Calculated properties

- MgZr3N in Pm-3m: AM05 V/N 18.0 Å3/atom
- zircon-type LuVO<sub>4</sub> in I4<sub>1</sub>/amd, #141, -0.5% uniaxial strain along [110]: DD-PBE0 calculated lowest direct bandgap 4.929 eV; vs expt.: unstrained LuVO4 (I41/amd): band gap 3.8 eV (single crystal)
- hexagonal ReB<sub>2</sub> in P6<sub>3</sub>/mmc, #194: LDA (VWN) electronic DOS in a window of about ±0.4 eV centered on the Fermi energy 0.369 states/eV per atom
- orthorhombic LiAgCu<sub>4</sub>Ga<sub>2</sub>S<sub>8</sub> in Amm2, #38, at 15 GPa: optPBE-vdW V/N 16.5 Å3/atom
- orthorhombic Cu<sub>2</sub>ZnGeSTe<sub>3</sub> in Aem2, #39: DFT (r2SCAN) E − E(Cm ordering) 24.81 meV/atom
- NbB2 in P6/mmm, on the lattice of CrB2: MACE-MPA-0 (machine-learned potential) (remark: without LO-TO splitting) maximum zone-center phonon frequency (no LO-TO splitting) 930 1/cm
- tetragonal Rb<sub>2</sub>MgH<sub>4</sub> in I4/mmm, #139: hybrid DFT (HSE06) calculated E<sub>gap</sub> 4.27 eV
- Sc2Se2Te in Immm, +0.5% biaxial strain in the (001) plane: hybrid DFT (HSE06) m<sub>e</sub>* 0.53 mₑ
- TaCo3Al2 in P4/mmm: DFT (r2SCAN) elastic modulus C<sub>33</sub> 363.6 GPa, elastic modulus C<sub>44</sub> 141.1 GPa, Hill-averaged Poisson ratio 0.260, longitudinal acoustic velocity (polycrystalline average) 6.324 km/s, transverse acoustic velocity v<sub>T</sub> in polycrystalline form 3.600 km/s, θ<sub>D</sub> from elastic constants 518.8 K
- tetragonal YLu<sub>5</sub>Ru<sub>4</sub>Ni<sub>2</sub> in I4/mmm, #139: vdW-DF-cx electronic DOS in a window of about ±0.4 eV centered on the Fermi energy 0.567 states/eV per atom
- cubic Sc<sub>2</sub>Ni<sub>6</sub>B in Fm-3m, #225, +0.8% uniaxial strain along [110]: PET-OMat-S (machine-learned potential) total energy per atom referenced to zero strain 0.256 meV/atom, longitudinal stress in uniaxial tension (+) or compression (−) 0.777 GPa
- rhombohedral Sc<sub>3</sub>Co<sub>4</sub>Hg in R-3m, #166: DFT (r2SCAN) electronic DOS in a window of about ±0.2 eV centered on the Fermi energy 0.529 states/eV per atom
- monoclinic C<sub>7</sub>H<sub>8</sub>Cl<sub>2</sub>O<sub>4</sub> in C2, #5, at 2 GPa: r2SCAN+D3(BJ) (remark: doubtful) m<sub>e</sub>* 4.37 mₑ
- Na2GeN2 in C2/m: sX-LDA m<sub>e</sub>* 0.29 mₑ
- tetragonal MnFe<sub>2</sub>Pt<sub>2</sub>Pd in P4/mmm, #123, on the lattice of MnFe2Pt2Ni: AM05 net magnetization 1.70 μB/atom
- rhombohedral Mg<sub>2</sub>Hg<sub>3</sub>Zn<sub>2</sub>S<sub>7</sub> in R3m, #160: BLYP hole effective mass (harmonic mean over directions) 0.348 mₑ
- RbKHgSb in F-43m: WC (remark: doubtful: it includes the strain energy of another functional's geometry) relative total energy (P-6m2 phase taken as zero) 0.87 meV/atom
- orthorhombic La<sub>2</sub>WO<sub>6</sub> in Pmn2<sub>1</sub>, #31, -0.75% biaxial strain in the (001) plane: r2SCAN+rVV10 m<sub>e</sub>* 1.46 mₑ
- orthorhombic Ag<sub>2</sub>CuSbSe<sub>4</sub> in Fmm2, #42: hybrid DFT (HSE06) calculated E<sub>gap</sub> 0.00 eV
- triclinic C<sub>24</sub>H<sub>20</sub>ClNO<sub>2</sub>S<sub>2</sub> in P-1, #2: rVV10 (remark: doubtful) hole effective mass (harmonic mean over directions) 7.768 mₑ
- orthorhombic PbHg<sub>3</sub>Te<sub>4</sub> in Amm2, #38: DFT (PBEsol) formation enthalpy -0.11 eV/atom
- tetragonal MnPd<sub>3</sub>Ni<sub>12</sub> in P4/mmm, #123: DFT (r2SCAN) V/N 11.6 Å3/atom
- tetragonal Ca<sub>2</sub>Co<sub>2</sub>O<sub>5</sub> in P4/mmm, #123: MACE-MPA-0 (machine-learned potential) (remark: not the ground state) lowest optical phonon frequency at Γ (imaginary shown as negative) -103.2 1/cm
- β-InSe in P63/mmc, -1% uniaxial strain along [0001]: DFT-LDA calculated E<sub>gap</sub> 0.15 eV; vs expt.: InSe (P63/mmc): band gap 1.34 eV (as the energy of the lowest free exciton, at 17 K, by optical absorption, on a single crystal)
- inverse Heusler Mn<sub>2</sub>CoSi: DFT (PBEsol) bulk modulus 246 GPa
- La4Cu4O4SSe3 in P4mm: MS1 calculated E<sub>gap</sub> 1.82 eV
- scheelite-type HfGeO<sub>4</sub>: DFT-LDA calculated E<sub>gap</sub> 4.20 eV
- tetragonal Ba<sub>2</sub>Au<sub>2</sub>STeF<sub>2</sub> in P4mm, #99: DFT (r2SCAN) calculated lowest direct bandgap 0.968 eV
- tetragonal TiMoRu<sub>2</sub> in P4/mmm, #123, -0.8% biaxial strain in the (100) plane: DFT (r2SCAN) V/N 14.4 Å3/atom
- WMnFeGa in P-43m: DFT (r2SCAN) D<sub>calc</sub> 12.06 g/cm³, mean nearest-neighbour distance 2.512 Å, lattice parameter along the a axis 5.855 Å
- monoclinic RhCu<sub>4</sub>Al<sub>5</sub> in C2/m, #12, +3% biaxial strain in the (010) plane: DFT (PBEsol) V/N 14.4 Å3/atom
- tetragonal ErLi<sub>2</sub>Au<sub>3</sub> in P4/mmm, #123: DFT (r2SCAN) (remark: not the ground state) net magnetization 0.43 μB/atom